Simulation summary

Experimentally, BN (F-43m) has a formation enthalpy of -266.8 kJ/mol (cubic (c-BN), 298 K, fluorine combustion calorimetry). DFT (LDA) predicts that cubic boron nitride has a ΔE$_{f}$ of -1.56 eV atom⁻¹.
Measurements on CuF2 (P21/c) find a formation enthalpy of -128.8 kcal/mol (single crystal, 298.15 K, fluorine combustion calorimetry). hybrid DFT (HSE06) predicts that monoclinic copper(II) fluoride [P2$_{1}$/c, monoclinic] has a ΔE$_{f}$ of -1.86 eV atom⁻¹.
When LaNi (Cmcm) is measured, the formation enthalpy is -49.6 kJ/mol (CrB type). optB88-vdW gives LaNi [Cmcm, orthorhombic] a ΔE$_{f}$ of -0.40 eV atom⁻¹.
Experiment gives TmPt3 (Pm-3m) a formation enthalpy of -364.4 kJ/mol (powder, direct synthesis calorimetry). DFT (LDA) gives TmPt3 [Pm-3m] a ΔE$_{f}$ of -1.13 eV atom⁻¹.
rev-vdW-DF2 gives BaCuSF (barium copper sulfur fluoride) [P4/nmm, tetragonal] a ΔE$_{f}$ of -2.17 eV atom⁻¹.
Experiment gives GaAsO4 (P3121) a formation enthalpy of -240.6 kcal/mol (298 K). r2SCANh predicts that quartz-type gallium arsenate has a ΔE$_{f}$ of -1.67 eV atom⁻¹.
When CaB4O7 (P21/c) is measured, the formation enthalpy is -2.887 eV/atom (single crystal, 298 K). PET-OMat (a learned potential that was trained on PBE), at its own relaxed structure and not DFT's predicts that CaB$_{4}$O$_{7}$ (calcium tetraborate) [P2$_{1}$/c, monoclinic] has a ΔE$_{f}$ of -2.61 eV atom⁻¹.
vdW-DF3-opt2 predicts that iridarsenite (iridium diarsenide) has a ΔE$_{f}$ of -0.45 eV atom⁻¹.
r2SCAN+D4 predicts that orthorhombic silver niobate [Pbcm, orthorhombic] has a ΔE$_{f}$ of -2.12 eV atom⁻¹.
Experiment gives CaF2 (Fm-3m) a formation enthalpy of -1215 kJ/mol (298.15 K). DFT-PBE gives CaF$_{2}$ (calcium fluoride) [Fm$\bar{3}$m, cubic] a ΔE$_{f}$ of -3.92 eV atom⁻¹.
Measurements on Mg4Nb2O9 (P-3c1) find a formation enthalpy of -4424 kJ/mol (powder, DSC heat of reaction of MgO with Nb2O5). PBE+D3 gives Mg4Nb2O9 [P-3c1] a ΔE$_{f}$ of -2.79 eV atom⁻¹.
In experiments on LaRh (Cmcm), the formation enthalpy is -113 kJ/mol (298 K, high temperature calorimetry). DFT-PBE predicts that LaRh [Cmcm, orthorhombic] has a ΔE$_{f}$ of -0.71 eV atom⁻¹.
Measurements on PtSi (Pnma) find a formation enthalpy of -120 kJ/mol (298.15 K). r2SCANh gives MnP-type platinum silicide a ΔE$_{f}$ of -0.75 eV atom⁻¹.
rVV10 predicts that Y-cesium tin iodide has a ΔE$_{f}$ of -1.00 eV atom⁻¹.
revPBE+D3 gives ZrTe3O8 [Ia-3] a ΔE$_{f}$ of -1.57 eV atom⁻¹.
As measured, Y3Al5O12 (Ia-3d) has a formation enthalpy of -7177 kJ/mol (298 K, calorimetry). DFT (r2SCAN) gives YAG garnet a ΔE$_{f}$ of -3.59 eV atom⁻¹.